First-principles data

In the lab, MoN (P63mc) shows a volume of 10.01 Å³/atom (diffraction). When WC-type MoN (P-6m2) is calculated with r2SCAN, the volume per atom is 10.1 Å³/atom.
We ran PET-OMat-S+D3(BJ) (machine-learned potential) on ScAlCl6 (R3, rhombohedral) and found that its volume per atom is 24.0 Å³/atom.
When ordered EuRhAl4Si1.5Ge0.5 (I4mm, tetragonal) is calculated with PBEsol, the volume per atom is 17.7 Å³/atom.
We ran MACE-MPA-0 (machine-learned potential) on Pt2Pd3Cu (P4/mmm, tetragonal) and found that its volume per atom is 14.9 Å³/atom.
When TiCu2 (Cmcm, orthorhombic) is calculated with r2SCAN, the volume per atom is 13.1 Å³/atom.
We ran r²SCAN+SOC on Pd2Au2AgCu2 (C2/m, monoclinic) and found that its volume per atom is 15.0 Å³/atom.
We ran EAM (force field) on WPd2 (Immm, orthorhombic) and found that its volume per atom is 16.1 Å³/atom.
When Ca2ZnCdAs2 (P2/m) is calculated with r2SCAN, the volume per atom is 24.4 Å³/atom.
We ran r²SCAN+SOC on Ca3Sn (P63/mmc, hexagonal) and found that its volume per atom is 31.1 Å³/atom.
We ran PBEsol on Ba4TeSeH4 (Cmmm) and found that its volume per atom is 24.7 Å³/atom.
We ran PBEsol on ZrPtPd2 (Cmcm, orthorhombic) and found that its volume per atom is 15.8 Å³/atom.
We ran PET-OMat-S (machine-learned potential) on Sc5GeS5 (C2/m, monoclinic) and found that its volume per atom is 20.0 Å³/atom.
We ran PET-OMAD-S (machine-learned potential) on Ba3Pd3GaSi2Ge6 (Fmm2, orthorhombic) and found that its volume per atom is 20.8 Å³/atom.
We ran r²SCAN+D3(BJ) on ordered Ta0.5Nb0.5I3Br (C2, monoclinic) and found that its volume per atom is 34.7 Å³/atom.
We ran r2SCAN on Ca3FeO4 (Pm-3m, cubic) and found that its volume per atom is 12.7 Å³/atom.
We ran PET-OMat-S (machine-learned potential) on LaPu2B6C3 (R-3m, rhombohedral) (remark: not the ground state) and found that its volume per atom is 11.8 Å³/atom.
We ran r2SCAN on Cu7PtAu (Imm2, orthorhombic) and found that its volume per atom is 12.7 Å³/atom.
We ran r2SCAN on ordered Pt2AgSe2.5S0.5 (Cm, monoclinic) and found that its volume per atom is 20.5 Å³/atom.
We ran r2SCAN on zinc metagermanate (ZnGeO3) (Ibam, orthorhombic) and found that its volume per atom is 13.3 Å³/atom.
We ran PET-MAD-S 1.6 (machine-learned potential) on Pd4SiP (I41/amd, tetragonal) and found that its volume per atom is 15.3 Å³/atom.
We ran GFN1-xTB (tight binding) on In6PAs5 (Cm, monoclinic) and found that its volume per atom is 27.8 Å³/atom.
When Ba2Sn3O8 (C2/m, monoclinic) is calculated with MACE-MPA-0 (machine-learned potential), the volume per atom is 16.8 Å³/atom.
When Y3NiLiCuAl3 (P-62c) is calculated with PET-OMat-S (machine-learned potential), the volume per atom is 19.4 Å³/atom.
We ran PBEsol on Fe3Al (I4/mmm) and found that its volume per atom is 11.3 Å³/atom.
When Si8P7N (Cm, monoclinic) is calculated with PBEsol, the volume per atom is 18.8 Å³/atom.
When Ti2NbZn (I4/mmm, tetragonal) is calculated with PBEsol, the volume per atom is 15.9 Å³/atom.
We ran LDA on Sr2SnPbH12 (R-3, rhombohedral) and found that its volume per atom is 10.8 Å³/atom.
Experimentally, Ca2IrO4 (P-62m) has a volume of 11.70 Å³/atom (diffraction). We ran vdW-DF-cx on Ca2IrO4 (Cmmm, orthorhombic) and found that its volume per atom is 14.2 Å³/atom.
We ran PBEsol on Y5ScAl4 (P4/mmm, tetragonal) and found that its volume per atom is 23.7 Å³/atom.
When BaCaSc8Ga10 (I4/mmm) is calculated with PET-OMAD-S (machine-learned potential), the volume per atom is 19.8 Å³/atom.
We ran r2SCAN on ZrV6Mn2 (C2/m, monoclinic) and found that its volume per atom is 13.5 Å³/atom.
We ran r2SCAN on La3N2S (P-3m1, trigonal) and found that its volume per atom is 20.8 Å³/atom.